First-principles data

formula, symmetry, case, theory, result, observed
CsInSiF6, F-43m, -, HSE06, calculated least direct gap 6.10 eV, -
RbInClF3, Cmcm, -, r2SCAN, density 3.76 g/cm³; energy above competing phases 61 meV/atom; cohesive energy 3.77 eV/atom, -
TlAuS, Cmcm, -, vdW-DF-cx, volume 25.7 Å³/atom, -
strontium dialuminate (SrAl4O7), C2/c, -, r2SCAN+rVV10, volume 13.0 Å³/atom, volume = 13.03 Å³/atom (diffraction)
lanthanum copper oxytelluride (LaCuOTe), P4/nmm, -, r2SCAN, static dielectric constant 19.3, -
ScIrH3, Cmcm, -, r2SCAN, phonon-limited resistivity at 300 K along the best direction in r2SCAN 4.11 μΩ cm; ratio of the highest to the lowest resistivity by direction in r2SCAN 49.14; phonon-limited resistivity at 77 K by Ziman's formula in r2SCAN 1.50 μΩ cm; rise of the phonon-limited resistivity with temperature at 300 K in r2SCAN 0.479 % per K; Drude lifetime of the electrons at 300 K in r2SCAN 24.1 fs; plasma energy in r2SCAN 4.16 eV, -
TiFeRu2, Fm-3m, -, "phonons alone in PBEsol, with the spins held in order, at 300 K", phonon-limited resistivity at 300 K 23.91 μΩ cm; phonon-limited mean free path of electrons at 300 K 10.2 nm, -
beta-NaFeO2-type zinc germanium dinitride, -, element: Ge, "r2SCAN+rVV10, harmonic", "lowest optical phonon at Γ (negative if imaginary) by r2SCAN 130 cm⁻¹; highest phonon at Γ without the LO shift by r2SCAN 790 cm⁻¹; lowest phonon among the waves that double the cell (negative if imaginary) by r2SCAN 97 cm⁻¹; most imaginary phonon (negative, or 0 if there is none) by r2SCAN 0 cm⁻¹; top of the phonon spectrum by r2SCAN 827 cm⁻¹; mean phonon frequency by r2SCAN 418 cm⁻¹", "highest zone-centre phonon = 785.9 cm⁻¹ (single crystal, polarized micro-Raman)"